β-tin nitride (P63/m, no. 176) by PBE → mean atomic volume 17.6 Å^3/atom
Ga2NP (P3m1) by PET-OMAD-S (machine-learned potential) → mean atomic volume 15.5 Å^3/atom
LaIrSi3 (I4mm) by PET-OMat-S (machine-learned potential) → mean atomic volume 18.3 Å^3/atom; vs measured: volume = 18.04 Å³/atom (diffraction)
triclinic In6Al5GaP10As2 (P1, no. 1) by PBE → mean atomic volume 23.9 Å^3/atom
zinc-blende BP (F-43m) by LDA → mean atomic volume 11.3 Å^3/atom; vs measured: volume = 11.68 Å³/atom (diffraction)
tetragonal Ga2S2Te (I41md, no. 109) by PET-MAD-S 1.6 (machine-learned potential) → mean atomic volume 25.9 Å^3/atom
monoclinic RbKLa2Te4 (C2/m, no. 12) by PET-OMat-S (machine-learned potential) → mean atomic volume 40.8 Å^3/atom
Zn4TeS3 (P-43m) by Stillinger-Weber (force field) → mean atomic volume 22.1 Å^3/atom
trigonal InGaSb2 (P3m1, no. 156) by PET-OMAD-S (machine-learned potential) → mean atomic volume 31.5 Å^3/atom
monoclinic TiCrFe2S4 (P2/m, no. 10) by SevenNet-l3i5 (machine-learned potential) (remark: doubtful: it relaxed to a cell whose proportions differ from the given one's by over 8%) → mean atomic volume 13.1 Å^3/atom
HfPt2Se5Te (Cm) by optB88-vdW → mean atomic volume 24.8 Å^3/atom
monoclinic FeCo2Pt (C2/m, no. 12) by EAM (force field) → mean atomic volume 11.9 Å^3/atom
Ni2GeSi (P21) by r2SCAN → mean atomic volume 12.0 Å^3/atom
tetragonal Nb2SiC (P4/mmm, no. 123) by PET-OMAD-S (machine-learned potential) → mean atomic volume 13.8 Å^3/atom
monoclinic Mn3CoB4 (Pm, no. 6) by SevenNet-0 (machine-learned potential) → mean atomic volume 8.1 Å^3/atom
monoclinic Ga3AlSb2As2 (Pm, no. 6) by PET-OMat-S (machine-learned potential) → mean atomic volume 26.7 Å^3/atom
tetragonal HfZrC2 (P4/nmm, no. 129) by PBEsol → mean atomic volume 12.5 Å^3/atom
vacancy-ordered double perovskite cesium tin(IV) chloride by PET-MAD-S 1.6+D3(BJ) (machine-learned potential) → mean atomic volume 30.6 Å^3/atom; vs measured: volume = 30.77 Å³/atom (diffraction)
sphalerite zinc telluride by Stillinger-Weber (force field) → mean atomic volume 28.4 Å^3/atom; vs measured: volume = 28.22 Å³/atom (diffraction)
tetragonal Na2AgCuI4 (P-42m, no. 111) by PBE → mean atomic volume 38.2 Å^3/atom
Li4Zn4As3P (P-43m) by PBE → mean atomic volume 17.2 Å^3/atom
monoclinic SiGe3P4Br4 (C2, no. 5) by rev-vdW-DF2 → mean atomic volume 28.1 Å^3/atom
tetragonal CsKH2F4 (I422, no. 97) by PBE+D3 → mean atomic volume 17.2 Å^3/atom
monoclinic Ge3Si3N8 (Pm, no. 6) by MACE-MPA-0 (machine-learned potential) → mean atomic volume 11.6 Å^3/atom
rhombohedral PbBrI (R3m, no. 160) by rev-vdW-DF2 → mean atomic volume 39.1 Å^3/atom
K2TaCl6 (I4/mmm) by PET-OMat-S (machine-learned potential) → mean atomic volume 28.8 Å^3/atom; vs measured: K2TaCl6 (Fm-3m): volume = 27.72 Å³/atom (293 K, diffraction)
monoclinic HfSn2S5Se (Cm, no. 8) by PET-OMAD-S+D3(BJ) (machine-learned potential) → mean atomic volume 21.5 Å^3/atom
tetragonal Co2AlFe (P4/mmm, no. 123) by PBE → mean atomic volume 11.6 Å^3/atom
InGa2AlO6 (R3) by PBEsol → mean atomic volume 10.1 Å^3/atom
trigonal MoW2O9 (P-3m1, no. 164) by PBE → mean atomic volume 14.1 Å^3/atom
trigonal Sr2CaF6 (P-3m1, no. 164) by PET-MAD-S 1.6+D3(BJ) (machine-learned potential) → mean atomic volume 15.2 Å^3/atom
monoclinic MgIn2SnN4 (Pm, no. 6) by PBEsol → mean atomic volume 14.8 Å^3/atom